Pb2STe in P-1, point defect Sn_Pb (next to 4 S and 2 Te), substituted fraction x = 1/16 by HSE06 → calculated widest gap near the Fermi level 0.957 eV, calculated gap between filled and empty levels 0.957 eV
francium platinum telluride (Fr2PtTe2) in Immm, point defect V_Fr⁰, 35-atom supercell by r2SCAN → calculated widest gap near the Fermi level 1.129 eV, calculated gap between filled and empty levels 0.000 eV
hexagonal GeSb4Te7 in P-3m1, point defect Al_Sb (site 2 of 2), substituted fraction x = 1/16 by PBEsol → calculated widest gap near the Fermi level 0.364 eV, calculated gap between filled and empty levels 0.364 eV [expt.: GeSb4Te7 (amorphous): optical gap 0.5 eV (film, optical transmission)]
TiMnPtAl in F-43m, Ir substituting for Pt, 1 in 8 by DD-r²SCANH → calculated widest gap near the Fermi level 0.315 eV, calculated gap between filled and empty levels 0.315 eV, net spin moment of the cell 5 μB, largest spin moment on one atom 4.150 μB
radium oxide (RaO) in Fm-3m by mBJ → calculated widest gap near the Fermi level 3.380 eV, calculated gap between filled and empty levels 3.380 eV
NaH2S2O4 in C2, Se substituting for O (site 3 of 4), 6.25% Se by HSE06 → calculated widest gap near the Fermi level 4.355 eV, calculated gap between filled and empty levels 4.355 eV
Ge15Si in Fmm2 by AK13 → calculated widest gap near the Fermi level 0.807 eV, calculated gap between filled and empty levels 0.807 eV
calcium manganese bromide (Ca2MnBr6) in P-31m, point defect Ca_i⁰, 27-atom supercell by LDA → calculated widest gap near the Fermi level 1.170 eV, calculated gap between filled and empty levels 0.000 eV
strontium tin oxide (Sr2SnO4) in P4_2/ncm, point defect Cu_Sn, substituted fraction x = 1/4 by r2SCAN (remark: doubtful: the cells may differ in a second way, such as a distortion that only some of them made, so their differences needn't come from the stated change) → calculated widest gap near the Fermi level 1.986 eV, calculated gap between filled and empty levels 0.116 eV [expt.: undoped Sr2SnO4 (Cmce): optical gap 4.6 eV (roughly, at an unstated temperature, by optical absorption)]
thortveitite-type Sc2Si2O7, point defect Er_Sc, substituted fraction x = 1/8 by HSE06 (remark: doubtful) → calculated widest gap near the Fermi level 6.509 eV
Ag2Ga2SSe3 in C2, In substituting for Ga, 1 in 8 by HSE06 → calculated widest gap near the Fermi level 1.595 eV, calculated gap between filled and empty levels 1.595 eV
Mo5S3Se7 in Cm, point defect V_Mo⁰ (site 5 of 5), 45-atom supercell by TASK (remark: doubtful: the moment doesn't fit the electron count, so bands are partly filled on this k-mesh) → calculated widest gap near the Fermi level 0.444 eV, calculated gap between filled and empty levels 0.000 eV
InGa7As2Sb6 in P1 by HSE06 → calculated widest gap near the Fermi level 0.673 eV, calculated gap between filled and empty levels 0.673 eV
ruthenium silver bismuth oxide (RuAgBi2O6) in R3, point defect F_i⁰, 30-atom supercell by HSE06 → calculated widest gap near the Fermi level 0.590 eV, calculated gap between filled and empty levels 0.097 eV, net spin moment of the cell 8 μB, largest spin moment on one atom 1.704 μB
KBaSb in F-43m, Te substituting for Sb, 1 in 8 by PBEsol+D3(BJ) (remark: doubtful) → calculated widest gap near the Fermi level 0.998 eV
gamma-CsPbCl3, point defect Al_Pb, with 12.5% aluminum by TM → calculated widest gap near the Fermi level 1.826 eV, calculated gap between filled and empty levels 0.000 eV